First-principles data

r2SCAN run on ScCu2GaO4 (P-3m1) finished: formation enthalpy = -2.02 eV per atom
r2SCAN run on InSe (R3m) (remark: doubtful: it includes the strain energy of another functional's geometry) finished: formation enthalpy = -0.67 eV per atom [observed: formation enthalpy = -118 kJ/mol (rhombohedral, 298 K)]
LDA run on Ta2AsP (Imm2) (remark: doubtful: it includes the strain energy of another functional's geometry) finished: formation enthalpy = -0.83 eV per atom
revPBE+D3(BJ) run on α-MgCl2 (remark: doubtful: it includes the strain energy of another functional's geometry) finished: formation enthalpy = -2.02 eV per atom [observed: formation enthalpy = -641.7 kJ/mol (298 K, reviewed thermochemical data)]